Computed values

[revTPSS] CaIn2 (P63/mmc, no. 194), (0001) biaxial strain, ε = +2.4%: electronic density of states near the Fermi level (within about 0.2 eV) = 0.197 states/eV per atom
[DFT (PBEsol)] ordered Sn0.1Ge0.1Si0.8C (Pm, no. 6): lattice constant a = 5.444 Å, b = 3.140 Å, lattice constant c = 13.02 Å, density = 4.040 g/cc, average distance from each atom to its closest neighbor = 1.898 Å, conventional unit-cell parameter β = 98.02 degrees
[DFT (PBE)] AlCo (Pm-3m, no. 221), at the lattice parameters of TiCo: compression modulus = 92 GPa; vs observed: unstrained AlCo (CsCl type, Pm-3m): bulk modulus 162 GPa
[rSCAN] Ni2PdSn (Fm-3m, no. 225), at the lattice parameters of Ni2CuSn: electronic density of states near the Fermi level (within about 0.2 eV) = 0.514 states/eV per atom, Fermi velocity averaged over the Fermi surface = 6.484 10⁵ m/s, maximum spin magnetic moment on a single atom = 0.000 μB
[PBE+D3(BJ)] MoS2Se2Ta (P-6m2, no. 187), shear strain of +4.5% between the [11-20] and [1-100] directions: electronic density of states near the Fermi level (within about 0.2 eV) = 0.451 states/eV per atom, strain energy per atom = 8.701 meV per atom, shear stress σs = 3.175 GPa
[r2SCAN meta-GGA] GePtRuSi (Pmc21, no. 26) (remark: doubtful: it includes the strain energy of another functional's geometry): E_f = -0.54 eV/atom
[PET-MAD-S 1.6 (machine-learned potential)] SiTa (I41md, no. 109): compression modulus = 166 GPa
[DFT (PBE)] Co3Pd2Ni2 (R3m), +1.6% biaxial strain in the (0001) plane, other dimensions held: total magnetic moment per atom = 1.04 μ_B/atom
[MACE-MPA-0 (machine-learned potential)] O3TiY (Pm-3m, no. 221): shear modulus (VRH average) = 81.77 GPa, E_VRH = 217.6 GPa, elastic constant C11 = 375.8 GPa, elastic constant C12 = 133.5 GPa, elastic constant C44 = 62.56 GPa, Poisson's ratio (Voigt–Reuss–Hill average) = 0.331
[MACE-MPA-0+D3(BJ) (machine-learned potential)] ordered CdS0.5Se0.5 (P3m1, no. 156), uniaxial strain ∥ [0001]: +1.5%, transverse dimensions constant: strain energy per atom = 1.620 meV per atom, axial stress under uniaxial loading (tensile positive) = 1.264 GPa
[EAM (force field)] Al4CoMo (R-3m, no. 166) (remark: doubtful: it relaxed to a cell whose proportions differ from the given one's by over 8%; without LO-TO splitting): top zone-centre optical mode = 262 cm⁻¹
[DFT (PBE)] ordered CuGa0.5Al0.5O2 (P2/m, no. 10): static εr = 10.1
[MACE-MPA-0 (machine-learned potential)] Ba2BiNbO6 (Pmm2, no. 25): lowest optical-branch frequency at the BZ center (negative for an imaginary mode) = -190.1 cm⁻¹
[DFT (PBE)] AlTa (P4/mmm, no. 123): density = 10.27 g/cc, average distance from each atom to its closest neighbor = 2.833 Å, lattice constant a = 2.833 Å, lattice constant c = 4.191 Å, shortest distance between aluminum and a neighbouring atom = 2.833 Å
[GFN1-xTB (tight binding)] CGe6Sn (P3m1, no. 156), ε_[0001] = +1%, uniaxial: electronic density of states near the Fermi level (within about 0.2 eV) = 0.164 states/eV per atom, strain energy per atom = 0.622 meV per atom, axial stress under uniaxial loading (tensile positive) = 1.031 GPa
[r2SCAN+D3(BJ)] 1T-titanium diselenide: volume = 21.8 Å3/atom; vs observed: volume 21.60 Å³/atom (diffraction)
[DFT (PBE)] CuScO2 (P63/mmc), on the lattice of CuGaO2: average distance from each atom to its closest neighbor = 1.868 Å, mean distance d_avg of the 6 nearest atoms from the Sc site = 2.048 Å
[r2SCAN meta-GGA] AlGaN6Sc4 (C2, no. 5), at the lattice parameters of Sc4AlInN6: harmonic mean of the directional hole effective masses = 0.479 m_e
[PBE+D3(BJ)] ordered GaTe0.25Se0.5S0.25 (P3m1, no. 156): harmonic mean of the directional hole effective masses = 0.270 m_e, shear modulus (VRH average) = 19.42 GPa, E_VRH = 48.14 GPa, elastic constant C11 = 87.70 GPa, elastic constant C12 = 24.60 GPa
[WC] 2H-copper gallium oxide, (0001) biaxial strain, ε = -1.5%: lowest optical-branch frequency at the BZ center (negative for an imaginary mode) = 43.74 cm⁻¹
[PET-MAD-S 1.6 (machine-learned potential)] ordered Hf0.6Zr0.4N (R-3m, no. 166): elastic constant C44 = 174.1 GPa, Poisson's ratio (Voigt–Reuss–Hill average) = 0.251, longitudinal sound speed in the polycrystalline material = 5.967 km s⁻¹, polycrystalline transverse sound velocity = 3.439 km s⁻¹, θD^el = 498.8 K
[DFT (PBEsol)] Co2IrAg (Pmm2): E_f = 0.36 eV/atom
[DFT (PBEsol)] VNi4Si10 (R-3m): electronic density of states near the Fermi level (within about 0.4 eV) = 0.304 states/eV per atom
[DFT (PBE)] Cs2Cu3ZrF12 (R-3m): lattice constant a = 7.239 Å, lattice constant c = 21.21 Å, density = 4.013 g/cc, average distance from each atom to its closest neighbor = 2.108 Å; vs observed: a = 7.166, c = 20.46 Å (295 K)